{"formula": "MgS", "sg": "F-43m", "xc": "DFT (r2SCAN)", "largest eigenvalue of κ_lat (r2SCAN, phonon BTE, T = 300 K) [W m⁻¹ K⁻¹]": 43.29}
{"formula": "Sr2HfO4", "sg": "P42/ncm", "xc": "DFT (r2SCAN)", "largest eigenvalue of κ_lat (r2SCAN, phonon BTE, T = 300 K) [W m⁻¹ K⁻¹]": 2.75}
{"formula": "SrGeSe2", "sg": "Pmc21, #26", "xc": "r2SCAN+rVV10", "largest eigenvalue of κ_lat (r2SCAN, phonon BTE, T = 300 K) [W m⁻¹ K⁻¹]": 3.02}
{"formula": "Cd2MgO3", "sg": "P-3m1, #164", "case": "temperature: 300", "xc": "DFT (r2SCAN)", "largest eigenvalue of κ_lat (r2SCAN, phonon BTE, T = 300 K) [W m⁻¹ K⁻¹]": 6.54, "isotope-pure κph at T = 300 K, averaged over directions (BTE, r2SCAN) [W m⁻¹ K⁻¹]": 6.46, "four-phonon contribution to the total scattering rate of heat-carrying phonons at 300 K (BTE, r2SCAN) [%]": 7.5, "phonon MFP at 50% of cumulative κL at 300 K from the Boltzmann transport equation with r2SCAN [nm]": 16.4, "κph,a (300 K, r2SCAN BTE) [W m⁻¹ K⁻¹]": 6.54, "lattice thermal cond. κ_latt ∥ b (T = 300 K, r2SCAN, Boltzmann eq.) [W m⁻¹ K⁻¹]": 6.54}
{"formula": "Tl2P2S6", "sg": "Immm, #71", "xc": "r2SCAN+rVV10", "largest eigenvalue of κ_lat (r2SCAN, phonon BTE, T = 300 K) [W m⁻¹ K⁻¹]": 0.53}
{"formula": "CsPN2", "sg": "C2/c", "xc": "DFT (r2SCAN)", "largest eigenvalue of κ_lat (r2SCAN, phonon BTE, T = 300 K) [W m⁻¹ K⁻¹]": 47.76}
{"formula": "Gd4CaO7", "sg": "C2/m, #12", "case": "temperature: 300", "xc": "DFT (r2SCAN)", "remark": "without scattering by spins", "largest eigenvalue of κ_lat (r2SCAN, phonon BTE, T = 300 K) [W m⁻¹ K⁻¹]": 5.15, "isotope-pure κph at T = 300 K, averaged over directions (BTE, r2SCAN) [W m⁻¹ K⁻¹]": 4.01, "κph,a (300 K, r2SCAN BTE) [W m⁻¹ K⁻¹]": 3.47, "lattice thermal cond. κ_latt ∥ b (T = 300 K, r2SCAN, Boltzmann eq.) [W m⁻¹ K⁻¹]": 5.15, "c-axis lattice thermal conductivity at 300 K from the Boltzmann transport equation with r2SCAN [W m⁻¹ K⁻¹]": 3.28}
{"formula": "ZnCd2Se3", "sg": "Cc, #9", "case": "temperature: 300, grain: 20", "xc": "DFT (r2SCAN)", "largest eigenvalue of κ_lat (r2SCAN, phonon BTE, T = 300 K) [W m⁻¹ K⁻¹]": 4.91, "isotope-pure κph at T = 300 K, averaged over directions (BTE, r2SCAN) [W m⁻¹ K⁻¹]": 4.61, "four-phonon contribution to the total scattering rate of heat-carrying phonons at 300 K (BTE, r2SCAN) [%]": 18.1, "phonon MFP at 50% of cumulative κL at 300 K from the Boltzmann transport equation with r2SCAN [nm]": 137.7, "κph,a (300 K, r2SCAN BTE) [W m⁻¹ K⁻¹]": 4.83, "lattice thermal cond. κ_latt ∥ b (T = 300 K, r2SCAN, Boltzmann eq.) [W m⁻¹ K⁻¹]": 4.43, "experiment": "ZnCd2Se3 (alloy, P63mc): thermal conductivity 2.449 W/(m K) (295 K, photopyroelectric diffusivity and effusivity)"}
{"formula": "Mg2CdSe3", "sg": "Cmc21", "case": "temperature: 300", "xc": "DFT (r2SCAN)", "largest eigenvalue of κ_lat (r2SCAN, phonon BTE, T = 300 K) [W m⁻¹ K⁻¹]": 6.68, "isotope-pure κph at T = 300 K, averaged over directions (BTE, r2SCAN) [W m⁻¹ K⁻¹]": 6.09, "four-phonon contribution to the total scattering rate of heat-carrying phonons at 300 K (BTE, r2SCAN) [%]": 14.7, "phonon MFP at 50% of cumulative κL at 300 K from the Boltzmann transport equation with r2SCAN [nm]": 128.2, "κph,a (300 K, r2SCAN BTE) [W m⁻¹ K⁻¹]": 5.24, "lattice thermal cond. κ_latt ∥ b (T = 300 K, r2SCAN, Boltzmann eq.) [W m⁻¹ K⁻¹]": 5.76}
{"formula": "LaOBr (lanthanum oxybromide)", "sg": "P4/nmm, #129", "case": "temperature: 300", "xc": "r2SCAN+rVV10", "largest eigenvalue of κ_lat (r2SCAN, phonon BTE, T = 300 K) [W m⁻¹ K⁻¹]": 7.45, "isotope-pure κph at T = 300 K, averaged over directions (BTE, r2SCAN) [W m⁻¹ K⁻¹]": 5.75, "four-phonon contribution to the total scattering rate of heat-carrying phonons at 300 K (BTE, r2SCAN) [%]": 9.2, "phonon MFP at 50% of cumulative κL at 300 K from the Boltzmann transport equation with r2SCAN [nm]": 19.5, "κph,a (300 K, r2SCAN BTE) [W m⁻¹ K⁻¹]": 7.45, "lattice thermal cond. κ_latt ∥ b (T = 300 K, r2SCAN, Boltzmann eq.) [W m⁻¹ K⁻¹]": 7.45}
{"formula": "ZnCdMg2Se4", "sg": "I-42m, #121", "xc": "DFT (r2SCAN)", "largest eigenvalue of κ_lat (r2SCAN, phonon BTE, T = 300 K) [W m⁻¹ K⁻¹]": 8.12, "lattice thermal conductivity enhancement on isotopic purification at 300 K (r2SCAN) [%]": 3.91}
{"formula": "kesterite ZnCu2SiTe4", "case": "temperature: 300", "xc": "DFT (r2SCAN)", "largest eigenvalue of κ_lat (r2SCAN, phonon BTE, T = 300 K) [W m⁻¹ K⁻¹]": 7.78, "isotope-pure κph at T = 300 K, averaged over directions (BTE, r2SCAN) [W m⁻¹ K⁻¹]": 7.95, "four-phonon contribution to the total scattering rate of heat-carrying phonons at 300 K (r2SCAN) [%]": 13.6, "phonon MFP at 50% of cumulative κL at 300 K from the Boltzmann transport equation with r2SCAN [nm]": 127.2, "κph,a (300 K, r2SCAN BTE) [W m⁻¹ K⁻¹]": 7.78, "lattice thermal cond. κ_latt ∥ b (T = 300 K, r2SCAN, Boltzmann eq.) [W m⁻¹ K⁻¹]": 7.78}